DFT results

BaHfS3(10-10) surface (space group R-3c, #167), 4.1 Å thick | HSE | computed E_g^dir: 3.663 eV
RbScO2 (space group I-42d, #122) | HISS | computed E_g^dir: 5.743 eV | harmonic average of the effective mass of holes over crystal directions: 1.841 mₑ
Bi2Sb4STe8 (space group Cm, #8) | SCAN+rVV10 (remark: doubtful: the gap is so narrow that the bands may be crossed or inverted) | computed E_g^dir: 0.136 eV
Pt3TeS4Se (space group R3, #146), atomically thin sheet, 2-layer stack | rMS-RPBEl | computed E_g^dir: 0.808 eV
Te2As2S (space group R-3m, #166), atomically thin sheet, 2-layer stack | HSE12s | computed E_g^dir: 1.284 eV
Cs3ClBr2(10-10) surface (space group P-3m1, #164), 8.7 Å thick | HSE | computed E_g^dir: 4.130 eV
SnGe4Si(100) surface (space group I-4m2, #119), 6.1 Å slab, dangling bonds saturated with H | MS1 | computed E_g^dir: 1.400 eV
Sr2ZnO3(001) surface (space group C2/c, #15), 11.8 Å thick | HSE12s | computed E_g^dir: 3.793 eV
In2Ga3AsSb4(010) surface (space group Imm2, #44), 6.6 Å thick | HSE | computed E_g^dir: 0.531 eV
CdHg2S3(100) surface (space group I-4m2, #119), 4.1 Å thick | HISS+SOC | computed E_g^dir: 2.679 eV
ordered MoS1.5Se0.5 (space group Pmc2_1, #26), atomically thin sheet, 3-layer stack | r2SCAN+D3(BJ)-ATM | computed E_g^dir: 0.969 eV
La2WN4(001) surface (space group Fddd, #70), 16.4 Å thick | GGA-PBEsol | computed E_g^dir: 1.214 eV
BaCuSF, (100)-oriented film, thickness: approx. 8 Å | GGA-PBEsol | computed E_g^dir: 1.840 eV
KCO2H(100) surface (space group Cmcm, #63), 5.8 Å thick | r²SCAN | computed E_g^dir: 5.283 eV
CaAlSiH(11-20) surface (space group P3m1, #156), 4.1 Å thick | HSE | computed E_g^dir: 1.575 eV
Li2O, (311)-oriented film, thickness ~14 Å, Ag replacing the outermost Li atoms | HSEsol | computed E_g^dir: 2.128 eV
NaRhS2(11-20) surface (space group P-3m1, #164), 9.0 Å thick | mTASK | computed E_g^dir: 0.804 eV
In5P3Sb2 (space group C2), (100) surface, 14.5 Å film | GGA-PBEsol | computed E_g^dir: 0.845 eV
Sc2O2ClBr (space group Pmm2, #25), atomically thin sheet, 1L | LDA | computed E_g^dir: 3.269 eV
ScTaCo2Bi2(100) surface (space group Pmn2_1, #31), 6.4 Å thick | HSE | computed E_g^dir: 0.465 eV
GaAl2N3(10-10) surface (space group P31m, #157), 4.7 Å thick | EV93 | computed E_g^dir: 1.854 eV; vs observed: GaAl2N3 (alloy, P63mc): band gap 4.87 eV (film, optical transmittance and reflectance)
Rb2CuVS4(010) surface (space group Fddd, #70), 6.6 Å thick | HSE | computed E_g^dir: 2.547 eV
4H-PbI2 (space group P63mc), sheet, 3 layers | r2SCAN+D3(BJ) | computed E_g^dir: 2.774 eV; vs observed: PbI2 (P63mc): optical gap 2.58 eV (nanostructure, 3 layers, 3 nm, 4 K, exciton photoluminescence peak wavelength)
In4GaP4As(100) surface (space group Imm2, #44), 4.1 Å thick | HSEsol | computed E_g^dir: 1.965 eV